Calculated properties

Mn3Fe3Ni4 (P4/mmm), (110) surface, 3.5 Å film; r2SCAN meta-GGA; vacuum work function: 4.4 eV
hexagonal YHBrI (P63mc, hexagonal); r²SCAN+D3(BJ); E_f: -1.7 eV/atom
rhombohedral RbIrTe2 (R-3m, rhombohedral); PET-OMAD-S (machine-learned potential); bulk modulus: 48 GPa
TaRu2Ge, (100) surface slab, ~8 Å thick, indexed on the ordered crystal's axes, outermost Ru replaced by Cu; HSE12; vacuum work function: 4.3 eV
tetragonal ScAg8 (110) (I4/mmm, tetragonal), film thickness 6.1 Å; r2SCAN meta-GGA; specific surface energy: 0.9 J/m^2
monoclinic Ga3P2As (010) (Cc, monoclinic), film thickness 5.8 Å; r2SCAN meta-GGA; theoretical minimum vertical band gap: 0.933 eV
rhombohedral GeSi6C (11-20) (R3m, rhombohedral), film thickness 7.4 Å; DFT-LDA (remark: doubtful: it includes the strain energy of another functional's geometry); specific surface energy: 1.4 J/m^2
IrF3 (R-3c); HSE06 hybrid DFT; V/N: 12 Å^3/atom [lab value: volume 12.13 Å³/atom (diffraction)]
orthorhombic Cd6SSe5 (Cmmm, orthorhombic), V_Cd⁰ center (site 2 of 4), periodic cell with 24 atoms; HSEsol; average DOS within approximately ±0.4 eV of the Fermi level: 0.464 states/eV per atom
trigonal Rb4AlIn3Bi4H4 (P3m1, trigonal); LAK (remark: doubtful: it includes the strain energy of another functional's geometry); energy of mixing ΔE_mix (reference states: RbInBiH and RbAlBiH, both in space group P3m1): 2.087 meV per atom
Y2CuAs2, (11-20) surface slab, ~8 Å thick, indexed on the ordered crystal's axes, outermost Cu replaced by Au; DFT-LDA; vacuum work function: 4.0 eV
NbSn3S8 (P2/m); rVV10; E_f: -0.6 eV/atom
monoclinic Sn4S5SeTe2 (Pm, monoclinic), Cl_S center (site 5 of 5), 1 in every 10 substituted; rVV10; substitution energy: -0.7 eV
Ga6Te4SeS (Cm), sheet, 2 layers; rVV10 (remark: doubtful); IP: 5.4 eV
hexagonal BaAlBO3F2 (P-62c, hexagonal), Cd_Al center, 1 in every 6 substituted; r2SCAN meta-GGA; unit cell dimension a: 4.915 Å; unit-cell parameter c: 9.498 Å; average of the 5 shortest interatomic distances from the doping site: 2.148 Å; ΔV_atom/V_atom: 2.531 %
LaZrGe (P4/nmm), neutral Zr interstitial, 24-atom cell; vdW-DF3-opt2; average DOS within approximately ±0.4 eV of the Fermi level: 1.023 states/eV per atom
monoclinic La3Pt3InGaSn (Pm, monoclinic); DFT (PBEsol); E_f: -1.0 eV/atom
Cd5ZnS6 (Pm); r2SCAN meta-GGA; unit cell dimension a: 7.104 Å; length of lattice vector b: 4.086 Å; unit-cell parameter c: 10.06 Å
rhombohedral InGa4As3Sb2 (R3m, rhombohedral); PET-OMAD-S (machine-learned potential); V/N: 26 Å^3/atom
tetragonal VNi2Al3 (P4/mmm, tetragonal), Vac_Al⁰ center (14-fold site), 24-atom cell, chemical potentials of the pure elements; DFT-LDA (remark: doubtful: it includes the strain energy of another functional's geometry); ΔE_f: 3.3 eV
tetragonal Be4B (100) (P4/nmm, tetragonal), film thickness 10.0 Å; BEEF-vdW; specific surface energy: 2.2 J/m^2
CuAu-ordered CuInS2 (P-4m2), Cr substituting for In, 1 in 8; r²SCAN+rVV10; theoretical highest occupied to lowest unoccupied eigenvalue gap: 0.000 eV
rhombohedral NaUO4 (R-3m, rhombohedral), V_O⁰ center (4-fold site), 24-atom cell, chemical potentials of the pure elements; r2SCAN meta-GGA; ΔE_f: -0.6 eV
HfPt2Au, (110) surface slab, approximately 12 Å thick, with Pd on the outermost Au sites; HSE06 hybrid DFT; vacuum work function: 4.4 eV